Formula  Space group  Case  Functional  Remark  Result  observed
tetragonal Ga₂SiTe  I4̄2d, #122  (211) facet  r2SCAN  -  surface energy per unit area 0.72 J/m2  -
tetragonal Zr₈Ge₇WO₃₂  I4̄, #82  -  r2SCAN  -  net magnetization 0.00 μB per atom  -
cubic actinium gallium oxide (AcGaO₃)  Pm3̄m, #221  -  r²SCAN+rVV10  -  net magnetization 0.00 μB per atom  -
orthorhombic erbium bismuth chloride (ErBiCl₆)  Amm2, #38  -  r²SCAN+rVV10  -  elastic shear modulus 17 GPa; Young's modulus of elasticity 43 GPa  -
tetragonal Ta-Au compound TaAu₅  P4/mmm, #123  -  r2SCAN  -  bulk modulus 166 GPa  -
IrAs3  Im-3  -  r2SCAN  -  bulk modulus 143 GPa  bulk modulus = 150 GPa (skutterudite)
rhombohedral rhodium gallium germanide (Rh₄GaGe₃)  R3, #146  (31̄2̄1) facet  r2SCAN  -  surface energy per unit area 1.46 J/m2  -
defect spinel Zn₂Ti₃O₈  -  Sb_Ti defect  the study of a defect (r²SCAN, against HSE06's band edges, with one trapped carrier's self-interaction removed)  -  defect formation energy at mid-gap under the most favorable growth conditions -0.77 eV; ΔHf of the defect at EF = E_VBM + Eg/2 on its energetically preferred site, in its most favorable growth limit -0.77 eV  -
tetragonal sodium beryllium tin sulfide (Na₂BeSnS₄)  I4̄, #82  -  r2SCAN  -  donor level depth EC − ED (hydrogenic model) 109.6 meV; effective Bohr radius of a hydrogenic donor 8.4 Å; static dielectric constant for point-charge screening 8.0  -
orthorhombic CsLi₂BS₃  Pnma, #62  -  HSE06  -  calculated bandgap energy 4.14 eV  -
ZnF2  Pbcn  (011) surface  r²SCAN+rVV10  -  surface energy per unit area 0.86 J/m2  -
orthorhombic titanium tin oxide (TiSnO₄)  Cmmm, #65  (100) facet  r²SCAN+U  -  surface energy per unit area 1.33 J/m2  -
hexagonal lithium cadmium borate  -  -  r2SCAN  -  atomic volume 10.8 A^3/atom  volume = 10.83 Å³/atom (diffraction)
orthorhombic Gd-Ni-In compound Gd₂Ni₂In  Cmmm, #65  (010) facet  r2SCAN  -  workfunction 3.74 eV  -
monoclinic barium copper ruthenium oxide (Ba₇CuRu₁₆O₄₈)  Cm, #8  -  r²SCAN+U  -  atomic volume 15.0 A^3/atom  -
monoclinic calcium zirconium oxide (CaZr₄O₉)  C2/m, #12  -  HSE06 with spin-orbit coupling where it matters, over all directions  -  effective mass of electrons 1.32 m₀  -
orthorhombic Mn-Fe compound Mn₅Fe  Cmmm, #65  (001) facet  r2SCAN  -  surface energy per unit area 2.10 J/m2  -
hexagonal zinc telluride  P6₄22, #181  neutral Vac_Te defect  r²SCAN+rVV10  -  M_tot(with vacancy) − M_tot(pristine) 0.00 μB  -
Pt2Cd  Fd-3m  (110) surface  r²SCAN+rVV10  -  surface energy per unit area 1.42 J/m2  -
Bi4InSe7  P3m1  -  r²SCAN+rVV10  -  net magnetization 0.00 μB per atom  -
monoclinic thallium copper zirconium selenide (Tl₂Cu₂Zr₃Se₈)  C2/m, #12  neutral Vac_Zr defect  r²SCAN+rVV10  -  M_tot(with vacancy) − M_tot(pristine) 0.00 μB  -
tetragonal Ta-Ir-Al compound TaIr₃Al₂  P4/mmm, #123  (103) facet  learned potential, on a structure that it relaxed and DFT didn't  -  E_ads of CO (MLIP energy and geometry, no DFT relaxation) -1.89 eV  -
Ba4Ta2O9  P63/m  -  r²SCAN (on a learned potential's structures, which DFT didn't relax again where its forces were small, with any size correction from that potential's own relaxations)  here with no correction for the supercell's size  3D percolation barrier for vacancy-mediated O migration 1.80 eV  -
KFeF4  Cmcm  -  r²SCAN+U  -  bulk modulus 50 GPa  -
Ag3Hg2In3Te8  P-4  neutral Te vacancy, Te-rich  r²SCAN+rVV10  -  defect formation enthalpy ΔHf 1.65 eV  -
monoclinic cesium samarium tungsten oxide (CsSmW₂O₈)  C2/c, #15  -  r2SCAN  -  ΔEf -2.75 eV per atom  -
triclinic TaSbO₄  P1̄, #2  -  r2SCAN  -  crystal density 7.33 g/cm³; formation energy ΔEcp relative to the most competing phases 46 meV atom⁻¹; cohesive energy 5.99 eV per atom  TaSbO4 (stibiotantalite, Pna21): density = 7.53 g/cm³ (calculated from X-ray cell)
tetragonal radium palladium phosphide (RaPd₂P₄)  I4/mmm, #139  -  r2SCAN  -  net magnetization 0.00 μB per atom  -
tetragonal Hg₄MnTe₄S  I4̄, #82  -  HSE06  -  calculated direct band gap 0.71 eV  -
monoclinic copper germanium telluride  Cc, #9  -  r²SCAN+rVV10  -  elastic shear modulus 26 GPa; Young's modulus of elasticity 68 GPa  -
monoclinic SiAsN₃  P2₁, #4  neutral Vac_Si defect  r²SCAN+rVV10  -  M_tot(with vacancy) − M_tot(pristine) 0.00 μB  -
orthorhombic calcium scandium oxide (Ca₂ScO₃)  Immm, #71  -  r2SCAN  -  crystal density 3.79 g/cm³; formation energy ΔEcp relative to the most competing phases 92 meV atom⁻¹; cohesive energy 5.92 eV per atom; electronic density of states at the Fermi level N(EF) 0.28 per eV per atom  -